Computed values

- C15 HfW2 (space group Fd-3m): DFT (LDA) volume 18 Å³/atom; vs observed: volume 18.28 Å³/atom (diffraction)
- rhombohedral Pb1 S2 Zn1 (space group R-3m), at 2 GPa: PW91 volume 21 Å³/atom
- hexagonal Al2 N1 P1 (space group P-6m2): DFT (LDA) volume 16 Å³/atom
- hexagonal ordered Pt2Ge0.5Si0.5 (space group P-6m2): CHGNet 0.3.0 (machine-learned potential) volume 16 Å³/atom
- monoclinic ordered K0.5Na0.5Co2Se2 (space group C2/m): SevenNet-l3i5 (machine-learned potential) volume 19 Å³/atom
- tetragonal Co1 Na5 O2 S1 (space group P4/mmm): DFT-PBE volume 19 Å³/atom; vs observed: volume 18.92 Å³/atom (diffraction)
- trigonal ordered Ga0.5Al0.5P (space group P3m1): PBE+D3 volume 21 Å³/atom
- orthorhombic ordered Zr0.75Hf0.25Se2 (space group Pmm2): PBE+D3(BJ) volume 26 Å³/atom
- cubic Ca1 Hf1 O6 Sn1 Sr1 (space group F-43m): DFT-PBEsol volume 13 Å³/atom
- rhombohedral Al1 O3 Y1 (space group R32), at 8 GPa: DFT-PBE volume 11 Å³/atom; vs observed: Al1 O3 Y1 (P63/mmc) at ambient pressure: volume 12.34 Å³/atom (diffraction)
- tetragonal ordered SrHf0.5Ti0.5O3 (space group I4/m), +2.4% biaxial strain in the (001) plane: DFT-PBEsol volume 13 Å³/atom
- trigonal Al1 Ba1 H1 Si1 (space group P3m1), -2.4% biaxial strain in the (0001) plane: DFT (LDA) volume 19 Å³/atom